Simulation summary

Calculations on ε1-Cu3Ge (Pmmn) (-1.5% uniaxial strain along [001]) with r²SCAN yield a lowest optical phonon at the zone centre (negative if imaginary) of 108.5 cm⁻¹.
With PET-MAD-S 1.6+D3(BJ) (machine-learned potential), we obtain for Cu2 I6 Te1 (R-3) a shear modulus (Hill average) of 9.08 GPa, a Young's modulus (Hill average) of 23.15 GPa, an elastic constant C11 of 41.75 GPa, an elastic constant C12 of 17.73 GPa, an elastic constant C13 of 6.23 GPa and an elastic constant C33 of 22.21 GPa.
With PET-MAD-S 1.6+D3(BJ) (machine-learned potential), we obtain for ordered Ga0.8Al0.2As (R3m) a bulk modulus of 67 GPa.
Calculations on Al2 As1 Ga1 N2 (P3m1) with SCAN yield a volume of 13.7 Å³ per atom.
With r²SCAN, we obtain for La2 Li1 O2 S4 Ta1 (P1) a formation energy of -2.42 eV per atom.
With MACE-MPA-0 (machine-learned potential), we obtain for C2 Si1 Ti1 W2 (Amm2) (remark: without LO-TO splitting) a highest zone-center phonon frequency of 570 cm⁻¹.
With HSE06, we obtain for ordered Mg0.5Zn0.5O (P-4m2) (at p = 4.5 GPa) a theoretical band gap of 3.67 eV. Measurements on Mg0.5Zn0.5O (alloy, P63mc) find a band gap of 4.5 eV (film).
With r2SCAN+D4, we obtain for InGa5Se5S (Cm) a theoretical band gap of 1.41 eV.
Calculations on Y2ScIn3Se6 (yttrium scandium indium selenide) (C2/m) with LDA yield a hole mass (harmonic mean over directions) of 0.200 m_e.
With PBEsol, we obtain for InAl5PAs5 (Pmm2) (at 2 GPa) (remark: without LO-TO splitting) a highest zone-center phonon frequency of 421 cm⁻¹.
With PBEsol, we obtain for cobalt digermanide (CoGe2) (Fm-3m) a formation energy of -0.21 eV per atom.
With LDA, we obtain for Ca1 O1 S3 Y2 (Cm) a volume of 21.5 Å³ per atom.
Calculations on Ga1 La1 O1 S1 Se1 (P2_1/m) with HSE06 yield a volume of 19.4 Å³ per atom.
Calculations on Ge4 O1 S7 (Cm) with r2SCAN+rVV10 yield a formation energy of -0.45 eV per atom.
With vdW-DF3-opt2, we obtain for Mo2SiGe3 (C2) a theoretical band gap of 0.00 eV.
With GFN1-xTB (tight binding), we obtain for rhombohedral bismuth telluride a volume of 30.2 Å³ per atom. Experiment gives it a volume of 33.87 Å³/atom (diffraction).
Calculations on EuGe2-type barium disilicide (+2.4% [0001] uniaxial strain) with OFR2 yield a density of states within about 0.2 eV of the Fermi level of 0.271 states/eV per atom, a mean Fermi velocity of 5.353 10⁵ m/s, an energy relative to the unstrained cell of 2.363 meV/atom and a uniaxial stress, positive in tension of 1.630 GPa.
With PBEsol, we obtain for HfAg2In intermetallic (P2/m) a bulk modulus of 96 GPa.
With r²SCAN, we obtain for As1 Au1 Ge1 (R3m) (cell parameters taken from AuSiAs) (remark: without LO-TO splitting) a highest zone-center phonon frequency of 349 cm⁻¹.
With r²SCAN, we obtain for TaAlRu4 intermetallic (F-43m) a theoretical band gap of 0.00 eV.
Calculations on HgBeZn2S2Se2 (P2) with PET-MAD-S 1.6 (machine-learned potential) yield a lowest optical phonon at the zone centre (negative if imaginary) of 44.87 cm⁻¹.
Calculations on strontium hexafluoroplumbate (SrPbF6) (R-3) with HSE06 yield a theoretical band gap of 6.24 eV.
With r²SCAN, we obtain for MgTiZr2C (magnesium titanium zirconium carbide) (P4/mmm) a density of 4.915 g/cm³, a mean distance to the nearest neighbour of 2.400 Å, a lattice constant a of 4.594 Å, a lattice constant c of 4.269 Å and a mean distance from the Ti site to its 2 nearest neighbours of 2.135 Å.
With MACE-MPA-0 (machine-learned potential), we obtain for VCoSi (vanadium cobalt silicide) (P-62m) a lowest optical phonon at the zone centre (negative if imaginary) of 118.1 cm⁻¹.
With PBEsol, we obtain for AgPdIn2Bi2 intermetallic (F222) a formation energy of -0.13 eV per atom.
Calculations on Pb2 S2 Se3 Zn3 (R3m) with PBEsol yield a volume of 26.2 Å³ per atom.
With PET-OMat-S+D3(BJ) (machine-learned potential), we obtain for rock-salt aluminum nitride a formation energy of -1.45 eV per atom. Experiment gives AlN (P63mc) a formation enthalpy of -318 kJ/mol (298 K, Kubaschewski thermochemical tables).
Calculations on AgCu4Sn (F-43m) with MACE-MPA-0 (machine-learned potential) (remark: without LO-TO splitting) yield a highest zone-center phonon frequency of 278 cm⁻¹.
With GFN1-xTB (tight binding), we obtain for Si2CGe (Fmm2) (-2.4% uniaxial strain along [001]) a density of states within about 0.2 eV of the Fermi level of 0.080 states/eV per atom, an energy relative to the unstrained cell of 4.015 meV/atom and a uniaxial stress, positive in tension of -2.985 GPa.
Calculations on quaternary Heusler TiFeCoAl with r²SCAN yield a volume of 11.9 Å³ per atom.
Calculations on B3 Ca4 Li1 N6 (Im-3m) with PBEsol (remark: without LO-TO splitting) yield a highest zone-center phonon frequency of 1735 cm⁻¹.
Calculations on Al3 As3 Ga1 Sb1 (Amm2) with LAK yield a formation energy of -0.44 eV per atom.